DFT results

When Li2NaInCl6 [R3] (keeping the Li2AgInCl6 lattice) is calculated with MN15-L, the computed smallest direct gap is 4.817 eV.
When Ca3BiBrCl2 [P4/mmm] is calculated with DFT (PBEsol), the computed smallest direct gap is 1.520 eV.
We ran GW (G0W0@r2SCAN) on Pb4SnSTe4 [R-3m] (biaxially strained by -1% in the (10-10) plane) and found that its computed smallest direct gap is 0.620 eV.
We ran r2SCAN+D3(BJ)-ATM on Sr6S5Se [C2/m] (+2.25% biaxial strain in the (001) plane, other dimensions held) and found that its computed smallest direct gap is 3.288 eV.
We ran QSGW on wurtzite boron phosphide (-2.4% axial strain in the [0001] direction) and found that its computed smallest direct gap is 3.824 eV. Experimentally, BP (F-43m) has a smallest direct gap of 4.25 eV (film, photo- and electroreflectance).
We ran r2SCAN-L on Sn3S2Se4 [P3m1] (+0.5% axial strain in the [0001] direction) and found that its computed smallest direct gap is 1.211 eV.
When beta-Ga2O3 [C2/m] (-1% biaxial strain in the (001) plane) is calculated with HSE06 hybrid DFT, the computed smallest direct gap is 4.354 eV. Experimentally, unstrained Ga2O3 (β, C2/m) has a smallest direct gap of 4.9 eV (ARPES).
When Sc2Hf2O7 [C2/m] is calculated with HSE06 hybrid DFT, the computed smallest direct gap is 6.277 eV.
We ran HSE06 hybrid DFT on Cs2LaLuS4 [P-3m1] and found that its computed smallest direct gap is 3.533 eV.
When CaAg2Se2 [P-3m1] (on the lattice of SrAg2Se2) is calculated with mBJ, the computed smallest direct gap is 1.596 eV.
When PbCd3Se3Te [Pmm2] (+3% biaxial (010) strain at constant perpendicular cell length) is calculated with HSE06 hybrid DFT, the computed smallest direct gap is 2.127 eV.
We ran r2SCAN+D3(BJ) on BaHfN2O8 [C2/m] and found that its computed smallest direct gap is 3.833 eV.
When MgCd2S3 [P-3m1] (biaxially strained by -1% in the (0001) plane) is calculated with r2SCAN meta-GGA, the computed smallest direct gap is 1.971 eV.
We ran B1WC on BeO2 [Pa-3] (+2% biaxial strain in the (001) plane) and found that its computed smallest direct gap is 6.208 eV.
When RbLaSnBr6 [P312] (+1% biaxial strain in the (11-20) plane) is calculated with r2SCAN meta-GGA, the computed smallest direct gap is 3.448 eV.
We ran PBEsol+D3(BJ) on MgZnO2 [P-4m2] and found that its computed smallest direct gap is 1.898 eV. In the lab, MgZnO2 (alloy, P63mc) shows a band gap of 4.5 eV (film).
When LaPbO2Cl [I4mm] is calculated with DFT (PBEsol), the computed smallest direct gap is 3.265 eV.
We ran DFT-LDA on K4SeSO6 [P3m1] and found that its computed smallest direct gap is 4.268 eV.
When TlSiP [R3m] (keeping the AlSiP lattice) is calculated with HSE06 hybrid DFT, the computed smallest direct gap is 0.891 eV.
When 3R-silver aluminum oxide is calculated with DFT-LDA, the computed smallest direct gap is 2.764 eV.
We ran M06-SX on PtTeO4 [I-4] and found that its computed smallest direct gap is 2.379 eV.
When 2H-molybdenum ditelluride [P6_3/mmc] (-1.5% [1-100] uniaxial strain, lateral dimensions fixed) is calculated with rVV10, the computed smallest direct gap is 0.982 eV. Experiment gives MoTe2 (P63/mmc) a smallest direct gap of 1.06 eV (roughly, as the A exciton's energy, at an unstated temperature, by spectroscopic ellipsometry, on exfoliated multilayer flakes).
When Mg2SSe [P-4m2] (+2.4% uniaxial strain along [001]) is calculated with r2SCAN meta-GGA, the computed smallest direct gap is 3.421 eV.
When Ba4CaTe5 [I4/mmm] (+1.6% biaxial strain in the (110) plane) is calculated with PBE0, the computed smallest direct gap is 2.972 eV, the E(ε) − E(0) is 5.047 meV per atom and the ⟨σ∥⟩ (tension positive) is 1.161 GPa.